{"compound": "Al₁₅HfEu₄", "space_group": "#166", "method": "PBE+U", "V/N [Å^3/atom]": 20.1}
{"compound": "BaCa2V2O7", "space_group": "Cmcm", "method": "PBE+U", "highest spin moment of any atom [μ_B]": 0.970}
{"compound": "ordered Si₀.₇₅Ge₀.₂₅O₂", "space_group": "#5", "system": "at the lattice parameters of SnSi₃O₈", "method": "HSE06@PBE", "calculated band gap [eV]": 6.70}
{"compound": "MnP-type FeP", "space_group": "#62", "system": "(001) in-plane biaxial strain of +4.5%", "method": "DFT-PBEsol", "unit-cell parameter a [Å]": 5.328, "unit cell dimension b [Å]": 3.140, "lattice parameter c [Å]": 5.546, "crystal density [g/cc]": 6.214, "average nearest-neighbor distance [Å]": 2.230, "shortest P nearest-neighbour distance [Å]": 2.230, "expt.": "FeP (orthorhombic MnP-type, Pnma): a = 5.197, b = 3.099, c = 5.794 Å (300 K, Pnma setting, diffraction, on the paper's own axes); unstrained FeP (orthorhombic, Pnma): density 6.07 g/cm³"}
{"compound": "AlB₃N₂P₂", "space_group": "#156", "method": "rev-vdW-DF2", "V/N [Å^3/atom]": 11.6}
{"compound": "MnFePd3Pt3", "space_group": "Amm2", "system": "on the lattice of MnFePd3Ni3", "method": "DFT (LDA)", "net spin moment [μ_B/atom]": 1.01}
{"compound": "Li3SbO4", "space_group": "Pmn21", "system": "at 3 GPa", "method": "DFT-PBEsol", "unit-cell parameter a [Å]": 6.391, "unit cell dimension b [Å]": 5.509, "lattice parameter c [Å]": 4.964, "crystal density [g/cc]": 3.926, "average nearest-neighbor distance [Å]": 1.903, "mean distance d_avg of the 4 nearest atoms from the Sb site [Å]": 1.895}
{"compound": "Na2Te", "space_group": "Fm-3m", "system": "+1.6% uniaxial strain along [111]", "method": "PBE+D3(BJ)", "V/N [Å^3/atom]": 31.3, "expt.": "unstrained Na2Te (Fm-3m): volume 32.60 Å³/atom (diffraction)"}
{"compound": "Pb6Cd2S3Se5", "space_group": "Pm", "method": "DFT (r2SCAN)", "V/N [Å^3/atom]": 26.7}
{"compound": "RuCo4Si10", "space_group": "R-3m", "system": "+1.5% uniaxial strain along [0001]", "method": "DFT-PBE", "mean lateral strain ε_lat [%]": -0.503}
{"compound": "V₃RuO₈", "space_group": "#65", "method": "DFT-PBEsol", "remark": "doubtful", "net spin moment [μ_B/atom]": 0.07}
{"compound": "ordered In₀.₂₅Ga₀.₂₅Al₀.₅N", "space_group": "#6", "system": "(010) in-plane biaxial strain of +2.25%", "method": "SevenNet-0 (machine-learned potential)", "elastic strain energy [meV/atom]": 12.72, "average in-plane normal stress (+ tensile, − compressive) [GPa]": 7.337}